## hexagonal AgYbSb in P63mc, #186
DFT-r2SCAN results
volume: 24.4 A^3/atom
expt.: AgYbSb (Pnma): volume = 24.57 Å³/atom (diffraction)

## monoclinic InZn3KO5 in P21/m, #11
DFT-HSE06 results
calculated electronic band gap: 2.66 eV

## TlVMoCl6 in P3m1
r2SCAN+U results
magnetic moment: 0.67 μB per atom

## tetragonal Fe2NaAs2 in I4/mmm, #139
DFT-r2SCAN results
heat of formation: -0.30 eV per atom

## triclinic AuLiI4 in P-1, #2
r2SCAN+rVV10 results
calculated density: 5.75 g/cc
decomposition energy ΔE_d (compound minus competing phases): 10 meV per atom
cohesive energy E_c: 2.37 eV per atom

## rhombohedral iron monosulfide in R3m, #160
r2SCAN+rVV10 results
volume: 16.2 A^3/atom
expt.: FeS (P-62c): volume = 15.10 Å³/atom (diffraction)

## orthorhombic TiMnBr5 in C2221, #20
r2SCAN+U+rVV10 results
heat of formation: -1.31 eV per atom

## tetragonal CoCdCs2O4 in I-4, #82
DFT-r2SCAN results
heat of formation: -1.35 eV per atom

## orthorhombic PtSr2H6 in Cmce, #64
DFT-PBEsol results
magnetic moment: 0.00 μB per atom

## L12 PtCo3
DFT-r2SCAN results
decomposition energy ΔE_d (compound minus competing phases): 33 meV per atom
density of states at the Fermi level: 0.61 per eV per atom

## Li4GdCd4 in I4/mmm
DFT-r2SCAN results
calculated density: 5.88 g/cc
decomposition energy ΔE_d (compound minus competing phases): 24 meV per atom
cohesive energy E_c: 1.86 eV per atom
density of states at the Fermi level: 0.48 per eV per atom

## monoclinic gallium orthotantalate in C2/m, #12
r2SCANh results
volume: 12.3 A^3/atom

## monoclinic FeCuNaF6 in C2, #5
DFT-r2SCAN results
calculated density: 3.70 g/cc
cohesive energy E_c: 4.09 eV per atom

## α-Ca(BH4)2 in Fddd
DFT-HSE06 results
volume: 9.7 A^3/atom

## orthorhombic CoTiSi in Pnma, #62
DFT-PBE results
magnetic moment: 0.00 μB per atom

## rhombohedral potassium calcium trifluoride in R3c, #161
DD-r2SCANH results
calculated electronic band gap: 12.64 eV
expt.: KCaF3 (Pnma): band gap = 10.86 eV